compound & space group & case & theory & remark & result & expt. \\
\hline
SnGe5Si2 & Cmm2 & - & HSE06 hybrid DFT & - & calculated bandgap 0.5 eV & - \\
ScNi2B2 & C2/c & - & HSE06 hybrid DFT & - & density of states within about 0.2 eV of the Fermi energy 0.387 states/eV per atom & - \\
LaSc2F3At6 & Cm & - & HSE06+D3(BJ) & - & volume per atom 27 Å3/atom & - \\
lithium zinc phosphate & I-4 & - & HSE06 hybrid DFT & - & softest optical mode frequency at q = 0 (negative if unstable) 176.5 cm-1 & - \\
SrCa3Se8 & P2 & - & PET-OMat-S (machine-learned potential) & - & ΔEf -1.3 eV/atom & - \\
Sn3S2Se4 & P3m1 & - & HSE06+D3(BJ) & - & calculated bandgap 1.4 eV & - \\
zinc-blende BP & F-43m & -3.6% biaxial strain in the (111) plane & PET-MAD-S 1.6 (machine-learned potential) & - & volume per atom 11 Å3/atom & unstrained BP (F-43m): volume = 11.77 Å³/atom (diffraction) \\
Zr3Ta2Al & Cmmm & - & DFT-LDA & - & density of states within about 0.4 eV of the Fermi energy 1.154 states/eV per atom & - \\
SnZrSiGeO7 & P1 & - & HSE03 & - & bulk elastic modulus 112 GPa & - \\
Al3BP3As & Pmm2 & - & DFT (PBEsol) & doubtful & mean electronic dielectric constant ε∞ 9.809; mean long-wavelength refractive index 3.132 & - \\
double perovskite MgLa2GeO6 & - & - & LDA+U & - & static dielectric constant 25 & - \\
Mn2FeCo3Si6 & C2/m & - & optPBE-vdW & - & ΔEf -0.3 eV/atom & - \\
Au3Zn2Al & Cmmm & - & PET-OMat-S (machine-learned potential) & - & ΔEf -0.3 eV/atom & - \\
TiS3 & P21/m & - & r2SCAN+D3(BJ) & - & average distance between each S atom and its closest neighbour 2.172 angstrom & - \\
CaBi2O6 & P-31m & (0001)-plane biaxial strain: +1% & HSE06 hybrid DFT & - & out-of-plane strain ε⊥ for the (0001) orientation -1.076 % & - \\
Pb2PtS6 & C2/m & - & r2SCAN+rVV10 & - & volume per atom 22 Å3/atom & - \\
La2YTi & Pmmm & - & r2SCAN+SOC & - & volume per atom 30 Å3/atom & - \\
Ba3HfZr2O9 & P-3m1 & +3.38% [0001]/[11-20] shear strain & MACE-MPA-0 (machine-learned potential) & - & softest optical mode frequency at q = 0 (negative if unstable) 79.60 cm-1 & - \\
Nb5W & C2/m & - & DFT (PBEsol) & - & Debye temperature derived from elastic moduli 240.7 K & - \\
TaNbWRu & P4mm & - & DFT (PBEsol) & - & volume per atom 16 Å3/atom & - \\
MnAg2AuS4 & I-42m & - & HSE06 hybrid DFT & - & calculated bandgap 0.0 eV & - \\
Ca2Mg2Au4AlGa & C222 & (010)-plane biaxial strain: -4.5% & r2SCAN meta-GGA & - & distance from aluminum to the furthest atom in its first coordination sphere 2.828 angstrom; out-of-plane strain ε⊥ for the (010) orientation 4.667 % & - \\
BePb3S4 & C2/m & - & HSE06 hybrid DFT & - & aggregate shear-wave velocity VS 1.628 km s⁻¹; Debye temperature derived from elastic moduli 180.5 K & - \\
stibnite (antimony trisulfide) & - & (001)-plane biaxial strain: +3% & DFT-LDA & - & volume per atom 24 Å3/atom & unstrained Sb2S3 (Pnma): volume = 24.33 Å³/atom (225 K, diffraction) \\